DFT results

- 4H-SiC (P63mc), +2% biaxial strain in the (11-20) plane: GFN1-xTB (tight binding) volume per atom 11.6 Å³ per atom; vs measured: unstrained SiC (R3m): volume = 10.36 Å³/atom (diffraction)
- Zn2SSe (R3m): Stillinger-Weber (force field) volume per atom 21.4 Å³ per atom
- SiO2 (P6222): DFT-PBEsol volume per atom 14.0 Å³ per atom; vs measured: volume = 13.23 Å³/atom (diffraction)
- AgTlTe (Pnma, #62): PET-OMAD-S (machine-learned potential) volume per atom 26.9 Å³ per atom; vs measured: volume = 27.63 Å³/atom (diffraction)
- K2MnFeF6 (P21/m, #11): PBE+U volume per atom 15.0 Å³ per atom
- KLi4NbO5 (P-1), -1.5% biaxial strain in the (001) plane: PET-OMAD-S+D3(BJ) (machine-learned potential) volume per atom 10.1 Å³ per atom
- SrPbTi2O6 (P4/mmm): PET-MAD-S 1.6 (machine-learned potential) volume per atom 12.0 Å³ per atom
- Cd4ZnSeS4 (Cm, #8), under uniaxial strain of +2.4% in the [010] direction: SevenNet-l3i5 (machine-learned potential) volume per atom 25.7 Å³ per atom
- tetragonal PbTiO3 (P4mm, #99): DFT-PBEsol volume per atom 12.7 Å³ per atom; vs measured: volume = 12.68 Å³/atom (298 K, diffraction)
- Si2CGe (Pmn21): DFT-PBEsol volume per atom 14.7 Å³ per atom
- hexagonal diamond Si (P63/mmc), +0.5% biaxial strain in the (10-10) plane: LAK volume per atom 20.5 Å³ per atom; vs measured: unstrained Si (Fd-3m): volume = 20.02 Å³/atom (diffraction)
- In5GaAs6 (Cm, #8), biaxial ε_∥ = +2.4%, (001) plane: DFT-PBE volume per atom 29.6 Å³ per atom
- SnWO5 (I4mm, #107), 8 GPa: MACE-MPA-0 (machine-learned potential) volume per atom 17.9 Å³ per atom
- Na2LiNi3O6 (P-1, #2), biaxial ε_∥ = -4.5%, (010) plane: DFT-PBEsol volume per atom 8.9 Å³ per atom
- cubic BaTiO3, biaxial ε_∥ = +1.6%, (001) plane: DFT (LDA) volume per atom 12.5 Å³ per atom; vs measured: unstrained BaTiO3 (Pm-3m): volume = 13.14 Å³/atom (298 K, diffraction)
- HfO2 (P42/nmc, #137), biaxial ε_∥ = +2%, (110) plane: DFT-PBEsol volume per atom 11.1 Å³ per atom; vs measured: unstrained HfO2 (P21/c): volume = 11.53 Å³/atom (diffraction)
- 1T-PtSe2, biaxial ε_∥ = -1%, (0001) plane: DFT (LDA) volume per atom 19.1 Å³ per atom; vs measured: unstrained PtSe2 (P-3m1): volume = 20.18 Å³/atom (diffraction)
- Ga3AlAs4 (Pm), +1% biaxial strain in the (001) plane: DFT-PBEsol volume per atom 23.4 Å³ per atom
- Sn4SSeTe2 (P2/m, #10), biaxial ε_∥ = -1.5%, (001) plane: PET-OMAD-S (machine-learned potential) volume per atom 27.6 Å³ per atom
- rhombohedral LaAlO3 (R-3c): DFT-PBEsol volume per atom 10.8 Å³ per atom; vs measured: volume = 11.05 Å³/atom (diffraction)
- K2PbSnO3 (C2, #5), biaxial ε_∥ = +1%, (001) plane: PBE+D3(BJ) volume per atom 21.7 Å³ per atom
- LaYGa2O6 (P4/mmm), at 12 GPa: SevenNet-l3i5 (machine-learned potential) volume per atom 11.0 Å³ per atom
- YHf2Zr (Pmm2, #25), under uniaxial strain of +1.2% in the [001] direction: DFT-PBEsol volume per atom 23.7 Å³ per atom
- Mg2TlZn (F-43m): DFT-PBE volume per atom 22.4 Å³ per atom
- ZrS2 (P42/nmc): GFN1-xTB (tight binding) volume per atom 21.0 Å³ per atom
- NiPb2 (Pnnm): revPBE volume per atom 24.9 Å³ per atom
- CuPt-ordered In2AsSb (R3m): PBEsol+D3(BJ) volume per atom 30.1 Å³ per atom
- Co3Ni3Cd2C2 (Pmmm, #47): DFT-PBE volume per atom 11.3 Å³ per atom
- PdSe (F-43m, #216): PET-OMAD-S (machine-learned potential) volume per atom 21.9 Å³ per atom; vs measured: PdSe (P42/mbc): volume = 19.50 Å³/atom (153 K, diffraction)
- FeB-type TiSi (Pnma, #62), under uniaxial strain of +1% in the [001] direction: PET-OMat-S (machine-learned potential) volume per atom 15.0 Å³ per atom
- Li2NbBiO6 (R-3, #148): DFT-PBEsol volume per atom 11.2 Å³ per atom
- NaCoNbO4 (P4322, #95): PBE+U volume per atom 12.6 Å³ per atom